Simulation summary

zinc-blende HfC (P = 4 GPa) was studied in DFT-LDA, where its average volume per atom equals 14.9 Å3/atom.

ordered Ga<sub>0.75</sub>Al<sub>0.25</sub>As in Amm2 was studied in GFN1-xTB (tight binding), where its average volume per atom equals 23.4 Å3/atom.

KI in Cmcm was studied in r2SCAN meta-GGA, where its average volume per atom equals 42.1 Å3/atom. When KI (Fm-3m) is measured, the volume is 44.09 Å³/atom (diffraction).

Bi<sub>2</sub>WO<sub>6</sub> in Cmce (+2% strain applied along the [001] axis) was studied in PET-OMat-S (machine-learned potential), where its average volume per atom equals 14.1 Å3/atom. When unstrained Bi2WO6 (Pca21) is measured, the volume is 13.55 Å³/atom (diffraction).

ThCr2Si2-type SrPd<sub>2</sub>Sb<sub>2</sub> was studied in DFT (PBEsol), where its average volume per atom equals 23.2 Å3/atom.

Within DFT (PBEsol), W<sub>3</sub>Ta<sub>3</sub>PtAg in Pmmm ((001)-plane biaxial strain: -1.5%) is found to have an average volume per atom of 16.1 Å3/atom.

Within CHGNet 0.3.0 (machine-learned potential), δ-WN ((0001)-plane biaxial strain: +1%) is found to have an average volume per atom of 10.5 Å3/atom. When unstrained WN (P-6m2) is measured, the volume is 10.23 Å³/atom (diffraction).

BiInSb<sub>2</sub>Te<sub>6</sub> in R3m was studied in r2SCAN+D3(BJ), where its average volume per atom equals 32.9 Å3/atom.